Q: What does DFT (PBE) give for a tellurium atom occupying a sulfur lattice site in lautite (CuAsS) in Pnma (1-in-8 replacement)?
A: The D(E) averaged from about 0.4 eV below to about 0.4 eV above E_F is 0.127 states/eV per atom.

Q: What does DFT (PBEsol) give for Mn3As2 in C2/m?
A: The D(E) averaged from about 0.4 eV below to about 0.4 eV above E_F is 0.925 states/eV per atom, the spin polarization P close to the Fermi level is -10.99 % and the max. atomic spin moment m_s is 2.786 μB.
In experiments on it, the ordered moment is 4.48 μB (for Mn, give or take 0.13, the largest of four Mn sites, at 3 K, by neutron diffraction, on a powder).

Q: What does DFT (r2SCAN) give for PtRuPd2Ni2Si3 in Amm2?
A: The D(E) averaged from about 0.4 eV below to about 0.4 eV above E_F is 0.424 states/eV per atom.

Q: What does DFT (PBEsol) give for Hf3W3Mo2N8 in Pm?
A: The D(E) averaged from about 0.4 eV below to about 0.4 eV above E_F is 0.275 states/eV per atom.

Task: estimate the optB88-vdW result for a neutral vacancy on the selenium sublattice (site 8 of 8) in TaWMo2Se8 in P3m1 (periodic cell with 36 atoms).
Answer: D(E) averaged from about 0.4 eV below to about 0.4 eV above E_F 0.258 states/eV per atom

Q: What does r2SCAN+rVV10 give for a neutral sulfur-on-selenium antisite defect (site 4 of 5) in Ti2ZrSSe5 in P3m1 (periodic cell with 36 atoms)?
A: The D(E) averaged from about 0.4 eV below to about 0.4 eV above E_F is 0.189 states/eV per atom.

Task: estimate the DFT (PBEsol) result for Ni2CuAl3 in P4mm.
Answer: D(E) averaged from about 0.4 eV below to about 0.4 eV above E_F 0.321 states/eV per atom

Task: estimate the DFT (r2SCAN) result for a platinum atom occupying a nickel lattice site (site 2 of 3) in FeNiB in Amm2 (1-in-8 replacement).
Answer: D(E) averaged from about 0.4 eV below to about 0.4 eV above E_F 0.574 states/eV per atom, spin polarization P close to the Fermi level -51.03 %, net spin magnetic moment per cell 21.37 μB and max. atomic spin moment m_s 2.562 μB

Task: estimate the DFT (PBEsol) result for a neutral vacancy on the copper sublattice in IrCuAl4 in I422 (periodic cell with 24 atoms).
Answer: D(E) averaged from about 0.4 eV below to about 0.4 eV above E_F 0.419 states/eV per atom

Q: What does LAK give for Hf2Ti2VN5 in I4mm?
A: The D(E) averaged from about 0.4 eV below to about 0.4 eV above E_F is 0.460 states/eV per atom.

Task: estimate the DFT (r2SCAN) result for a silver atom occupying a platinum lattice site in NiAs-type PtSn (x_Ag = 25%).
Answer: D(E) averaged from about 0.4 eV below to about 0.4 eV above E_F 0.401 states/eV per atom

Q: What does LAK give for Ta substituting for Zr in ZrWAlC in P-6m2 (1 in 8)?
A: The D(E) averaged from about 0.4 eV below to about 0.4 eV above E_F is 0.464 states/eV per atom.

Q: What does DFT (PBEsol) give for a neutral vacancy on the silicon sublattice (site 4 of 4) in MoSi2C3 in P3m1 (periodic cell with 48 atoms)?
A: The D(E) averaged from about 0.4 eV below to about 0.4 eV above E_F is 0.320 states/eV per atom.

Task: estimate the GFN1-xTB (tight binding) result for a gallium atom occupying a germanium lattice site (site 2 of 5) in Ge5Si3C4 in Pm (x_Ga = 10%).
Answer: D(E) averaged from about 0.4 eV below to about 0.4 eV above E_F 0.113 states/eV per atom

Q: What does DFT (PBE) give for alpha-NaHg?
A: The D(E) averaged from about 0.4 eV below to about 0.4 eV above E_F is 0.402 states/eV per atom.

Task: estimate the PBE+rVV10L result for a neutral vacancy on the oxygen sublattice (next to 1 Re and 1 W) in WReO6 in P4/mmm (periodic cell with 32 atoms).
Answer: D(E) averaged from about 0.4 eV below to about 0.4 eV above E_F 0.256 states/eV per atom

Task: estimate the DFT (r2SCAN) result for Ta2NbVSe16 in I422.
Answer: D(E) averaged from about 0.4 eV below to about 0.4 eV above E_F 0.192 states/eV per atom, spin polarization P close to the Fermi level 18.00 % and max. atomic spin moment m_s 1.189 μB

Q: What does WC give for an indium atom occupying a copper lattice site in Cu2Al3 in P-3m1 (1-in-12 replacement)?
A: The D(E) averaged from about 0.4 eV below to about 0.4 eV above E_F is 0.307 states/eV per atom.

Q: What does DFT (PBE) give for an iron atom occupying a molybdenum lattice site in TaMo in Cmmm (x_Fe = 12.5%)?
A: The D(E) averaged from about 0.4 eV below to about 0.4 eV above E_F is 0.725 states/eV per atom, the spin polarization P close to the Fermi level is 5.56 %, the net spin magnetic moment per cell is 0.386 μB and the max. atomic spin moment m_s is 0.969 μB.

Q: What does PBE+D3(BJ) give for a lead atom occupying an indium lattice site (next to 6 Te) in In4Te3 in R-3m (1-in-16 replacement)?
A: The D(E) averaged from about 0.4 eV below to about 0.4 eV above E_F is 0.419 states/eV per atom.

Q: What does DFT (PBE) give for CaGa2 in P63/mmc?
A: The D(E) averaged from about 0.4 eV below to about 0.4 eV above E_F is 0.162 states/eV per atom.

Task: estimate the DFT (PBE) result for a silicon atom occupying a germanium lattice site (site 3 of 3) in ZrCo6Ge6 in P-31m (1-in-18 replacement).
Answer: D(E) averaged from about 0.4 eV below to about 0.4 eV above E_F 0.743 states/eV per atom

Task: estimate the DFT-LDA result for CoPd in P4/mmm.
Answer: D(E) averaged from about 0.4 eV below to about 0.4 eV above E_F 1.259 states/eV per atom, spin polarization P close to the Fermi level -66.68 %, max. atomic spin moment m_s 1.785 μB, direction-averaged ω_p 6.891 eV, in-plane Drude plasma frequency 6.931 eV and ω_p ∥ c 6.811 eV
When Co0.5Pd0.5 (alloy, Fm-3m) is measured, the ordered moment is 1.97 μB (for Co, magnetic diffuse neutron scattering).

Task: estimate the LAK result for a cesium atom occupying a rubidium lattice site in RbCd4As3 in R-3m (1-in-4 replacement).
Answer: D(E) averaged from about 0.4 eV below to about 0.4 eV above E_F 0.030 states/eV per atom